Calculated properties

Task: estimate the GGA-PBE result for TiCa2GeO6 (P4/mmm).
Answer: mh* (harmonic average over directions) 1.124 m₀

Task: estimate the GGA-PBE result for the niobium tungsten titanium oxide NbWTi2O8 (Immm).
Answer: V/N 11 A^3/atom

Task: estimate the rigid-ion Morse (force field) result for the magnesium zinc oxide Mg2ZnO3 (I4/mmm) (uniaxially strained by +0.8% along [100]) (remark: without LO-TO splitting).
Answer: ω_max(Γ) 654 cm⁻¹

Task: estimate the PET-OMAD-S+D3(BJ) (machine-learned potential) result for vacancy-ordered double perovskite cesium chlorostannate (-1% biaxial strain parallel to (001)).
Answer: E_strain 0.451 meV atom⁻¹ and average in-plane stress (tensile positive) -0.269 GPa

Q: What does GFN1-xTB (tight binding) give for the Ga-Pt compound GaPt7 (Fm-3m)?
A: The shear modulus (VRH average) is 6.53 GPa, the E_Hill is 19.37 GPa, the C11 is 213.6 GPa, the C12 is 168.8 GPa, the C44 is 1.88 GPa and the Poisson's ratio νH in the Hill approximation is 0.482.

Task: estimate the RPBE result for the strontium zirconium tin oxide Sr2ZrSnO6 (P4/mmm) (remark: doubtful: it includes the strain energy of another functional's geometry).
Answer: relative total energy (Amm2 phase taken as zero) -0.11 meV atom⁻¹

Q: What does EAM (force field) give for the Ti-Ta-W compound Ti2TaW3 (P3m1) (+1.6% biaxial strain parallel to (0001))?
A: The V/N is 17 A^3/atom.

Q: What does PBE+D3(BJ) give for B2NP (P-6m2) (at a pressure of 1 GPa)?
A: The relative volume variation is -3.621 %.

Task: estimate the r²SCAN result for TlLuSSe (R3m) (remark: doubtful: it includes the strain energy of another functional's geometry).
Answer: formation energy -1.6 eV atom⁻¹

Q: What does WC give for the lanthanum palladium phosphide LaPd2P2 (I4/mmm)?
A: The DOS within ~0.2 eV of EF is 0.313 states/eV per atom.

Q: What does GFN1-xTB (tight binding) give for Ga3SbN4 (P3m1)?
A: The lowest optical phonon frequency at Γ (imaginary shown as negative) is -80.49 cm⁻¹.

Q: What does DFT-LDA give for PbSiCSn (R3m)?
A: The formation energy is 0.5 eV atom⁻¹.

Q: What does HSE give for TiSi3O8 (R3m)?
A: The calculated band gap is 6.0 eV.

Task: estimate the PET-OMAD-S (machine-learned potential) result for GaAlAsBi (R3m) (+1% biaxial strain in the (11-20) plane).
Answer: V/N 28 A^3/atom

Q: What does r²SCAN give for L10 RhTi (+2.4% biaxial strain parallel to (001))?
A: The V/N is 15 A^3/atom.
Experiment gives unstrained RhTi (P4/mmm) a volume of 14.60 Å³/atom (diffraction).

Task: estimate the GGA-PBE result for ordered Sn0.5Ge0.5 (P63/mmc).
Answer: N(EF) 0.465 states/eV per atom, shear modulus (VRH average) 12.96 GPa, E_Hill 35.63 GPa and relative total energy (C2/m phase taken as zero) 43.40 meV atom⁻¹